First-principles data

Compound	Symmetry	Case	Method	Remark	Result	experiment
cubic In₃GaSb₄	P4̄3m	-	GGA-PBE	doubtful; without LO-TO splitting	highest zone-center phonon 176 cm-1	-
orthorhombic In₃P₂As	Imm2	uniaxial [100] strain of +4.5%	GGA-PBE	-	energy relative to the unstrained cell 12.29 meV/atom; uniaxial stress, positive in tension 3.158 GPa	-
rhombohedral AgFeC₂O₆	R3̄	uniaxial [0001] strain of -1%	GGA-PBE	not the ground state	volume 11.2 Å³/atom	-
tetragonal MgMnTe₂	P4̄m2	uniaxial [001] strain of +1.2%	MACE-MPA-0+D3(BJ) (machine-learned potential)	-	volume 32.3 Å³/atom	-
trigonal CoZnTe₂	P3̄m1	uniaxial [112̄0] strain of -1.5%	rSCAN	-	density of states within about 0.2 eV of the Fermi level 0.711 states/eV per atom; mean Fermi velocity 4.217 10⁵ m/s	-
WMo2CrN4	P3m1	-3% uniaxial strain along [0001]	GGA-PBEsol	-	volume 9.3 Å³/atom	-
cassiterite (SnO₂)	-	(001) plane strained biaxially by +0.5%	GGA-PBE	-	electron effective mass 0.16 m_e	unstrained SnO2 (P42/mnm): electron mass 0.3 m_e (density-of-states)
rhombohedral Mg₆As₃Bi	R3̄m	(0001) plane strained biaxially by +0.75%	GGA-PBEsol	-	strain normal to the (0001) plane -1.023 %	-
orthorhombic InGa₂N₃	C222	-	GGA-PBEsol	-	lattice constant a 4.657 Å; lattice constant b 13.94 Å; lattice constant c 4.672 Å; density 6.487 g/cm³; mean distance to the nearest neighbour 1.989 Å	-
wurtzite MgTe	-	-	LAK	-	volume 34.7 Å³/atom	volume 33.00 Å³/atom (diffraction)
orthorhombic ZrNiSi₂	Pmn2₁	(001) plane strained biaxially by -0.5%	GGA-PBEsol	-	volume 14.0 Å³/atom	-
monoclinic Zr₃TiN₂	Pm	-	GGA-PBEsol	-	lattice constant a 5.278 Å; lattice constant b 3.212 Å; lattice constant c 10.48 Å; density 6.532 g/cm³; mean distance to the nearest neighbour 2.176 Å; β of the conventional cell 90.08 °	-
hexagonal HgZnS₂	P6₃mc	-	GGA-PBEsol	-	elastic constant C13 48.67 GPa; elastic constant C33 123.3 GPa; elastic constant C44 20.82 GPa; Poisson's ratio (Hill average) 0.348; longitudinal speed of sound in a polycrystal 3.954 km/s; transverse speed of sound in a polycrystal 1.909 km/s	-
trigonal Ba₃MgNb₂O₉	P3̄m1	-	GGA-PBEsol	-	volume 13.5 Å³/atom	volume 13.64 Å³/atom (diffraction)
monoclinic Hf₂Nb₂CN₃	Pm	biaxially strained by +1.5% in the (001) plane, cell otherwise fixed	r²SCAN	-	mean distance to the nearest neighbour 2.216 Å; shortest distance from N to its first shell of neighbours 2.219 Å; longest distance from N to its first shell of neighbours 2.478 Å	-
AlBN2	P3m1	-	GLLB-SC	-	electron effective mass 0.49 m_e	-